At the r²SCAN+rVV10 level, AlGaAsP [Pmm2] (+1.2% biaxial strain in the (010) plane) shows a mean atomic volume of 21.8 Å³ per atom.
At the PBE+D3(BJ) level, NbW$_3$Se$_8$ [Imm2] (under uniaxial strain of -3% in the [001] direction) shows a mean atomic volume of 19.7 Å³ per atom.
According to DFT (PBE), SrCaCd$_2$O$_4$ [P4/mmm] has a mean atomic volume of 15.7 Å³ per atom.
At the r2SCAN meta-GGA level, SnSSe [Cc] (under uniaxial strain of -1.6% in the [010] direction) shows a mean atomic volume of 30.4 Å³ per atom.
At the DFT (PBE) level, VCrSe$_2$ [C2/m] (under uniaxial strain of +2.4% in the [010] direction) shows a mean atomic volume of 18.3 Å³ per atom.
According to DFT (PBE), Li$_2$ZrMoO$_6$ [R3] has a mean atomic volume of 11.0 Å³ per atom.
At the DFT (PBEsol) level, InPb [Pm-3m] shows a mean atomic volume of 27.8 Å³ per atom.
At the rev-vdW-DF2 level, CuGe$_2$Zn$_3$O$_6$ [P4mm] (P = 6 GPa) shows a mean atomic volume of 12.8 Å³ per atom.
According to DFT (PBEsol), Ga$_5$AlP$_6$ [P3m1] has a mean atomic volume of 20.6 Å³ per atom.
In experiments on LiPS3 (C2/m), the volume is 20.67 Å³/atom (diffraction). At the SevenNet-l3i5+D3(BJ) (machine-learned potential) level, LiPS$_3$ [C2/m] shows a mean atomic volume of 19.5 Å³ per atom.
At the r2SCAN meta-GGA level, Si$_2$C$_3$ [I-4m2] (under uniaxial strain of -1.2% in the [001] direction) shows a mean atomic volume of 9.4 Å³ per atom.
At the optB88-vdW level, V$_2$WMoS$_8$ [Pmm2] (+3% equibiaxial strain in (010)) shows a mean atomic volume of 18.7 Å³ per atom.
According to PET-OMAD-S (machine-learned potential), AgCdC$_{12}$ [P6/mmm] has a mean atomic volume of 14.4 Å³ per atom.
At the DFT (PBE) level, CuPt-ordered InGaAs$_2$ shows a mean atomic volume of 26.7 Å³ per atom.
Experiment gives LaHg (Pm-3m) a volume of 28.85 Å³/atom (diffraction). At the PET-OMAD-S (machine-learned potential) level, B2 LaHg shows a mean atomic volume of 28.2 Å³ per atom.
At the vdW-DF-C09 level, BaSrOSe [P4/mmm] (P = 2 GPa) shows a mean atomic volume of 25.8 Å³ per atom.
According to Stillinger-Weber (force field), Hg$_3$Cd$_3$SeTe$_5$ [P3m1] has a mean atomic volume of 32.8 Å³ per atom.
According to DFT (PBEsol), W2Rh2C [R-3m] (-2.25% biaxial strain in the (0001) plane) has a mean atomic volume of 12.5 Å³ per atom.
At the CHGNet 0.3.0 (machine-learned potential) level, HfSn3O8 [Cmmm] (at 1.5 GPa) shows a mean atomic volume of 11.1 Å³ per atom.
Experiment gives VN (Fm-3m) a volume of 8.82 Å³/atom (293 K, diffraction). According to DFT (PBEsol), VN [P6$_3$/mmc] has a mean atomic volume of 8.4 Å³ per atom.
According to DFT (PBEsol), PdZnP$_4$ [Pc] has a mean atomic volume of 16.7 Å³ per atom.
At the MACE-MPA-0 (machine-learned potential) level, SnSiO$_4$ [P2$_1$] shows a mean atomic volume of 15.7 Å³ per atom.
Experiment gives BiSCl (Pnma) a volume of 25.79 Å³/atom (diffraction). At the PET-MAD-S 1.6+D3(BJ) (machine-learned potential) level, demicheleite-(Cl) (BiSCl) shows a mean atomic volume of 25.8 Å³ per atom.
At the PET-OMat-S (machine-learned potential) level, MnNiZn2Te4 [Pmm2] (-2% biaxial strain in the (001) plane) shows a mean atomic volume of 27.8 Å³ per atom.
According to PBE+D3(BJ), MoReSn$_2$S$_8$ [P3m1] (+1.5% equibiaxial strain in (0001)) has a mean atomic volume of 20.1 Å³ per atom.
According to MACE-MPA-0 (machine-learned potential), Nb$_2$AsP [Cc] (+0.8% equibiaxial strain in (001)) has a mean atomic volume of 16.6 Å³ per atom.
According to PET-OMAD-S (machine-learned potential), AlZrCN [P4/mmm] (-0.75% equibiaxial strain in (001)) has a mean atomic volume of 10.9 Å³ per atom.
At the r²SCAN+D3(BJ) level, NbW2MoSe8 [Pmm2] (+0.75% biaxial strain in the (010) plane) shows a mean atomic volume of 21.1 Å³ per atom.
At the MACE-MPA-0 (machine-learned potential) level, MnNiAs$_2$ [P-3m1] (-3.6% equibiaxial strain in (0001)) (remark: not the ground state) shows a mean atomic volume of 15.0 Å³ per atom.
According to DFT (PBE), CsKNO$_8$I [I-4m2] (under uniaxial strain of -1.2% in the [110] direction) has a mean atomic volume of 19.5 Å³ per atom.
According to vdW-DF-C09, MoV$_3$O$_8$ [Cm] (P = 6 GPa) has a mean atomic volume of 11.0 Å³ per atom.
According to PET-OMAD-S (machine-learned potential), InGa2Bi3 [P3m1] (at 1.5 GPa) has a mean atomic volume of 32.5 Å³ per atom.